First-principles data

AM05 predicts that Mg2C3 in Pnnm has a volume of 13 Å³ per atom. vdW-DF2 predicts that rhombohedral Cr3MnSe8 in R-3m (-4.5% biaxial strain in the (0001) plane, other dimensions held) has a density of states within about 0.4 eV of the Fermi energy of 0.516 states/eV per atom, a spin polarization ratio near the Fermi energy of 60.74 % and a max. atomic spin moment ms of 2.830 μ_B. DFT-LDA predicts that BaAlGeH in P3m1 (+1.5% uniaxial strain along [0001]) has a volume of 20 Å³ per atom. When unstrained BaAlGeH (P3m1) is measured, the volume is 21.32 Å³/atom (300 K, diffraction). SevenNet-0 (machine-learned potential) gives InHOSe in P21/m a shear modulus (VRH average) of 11.65 GPa, an E_VRH of 31.57 GPa, a Poisson's ratio (Hill) of 0.354, a polycrystalline longitudinal sound velocity of 3.236 km/s, a transverse sound velocity vt of the polycrystalline aggregate of 1.537 km/s and a ΘD (elastic) of 197.4 K.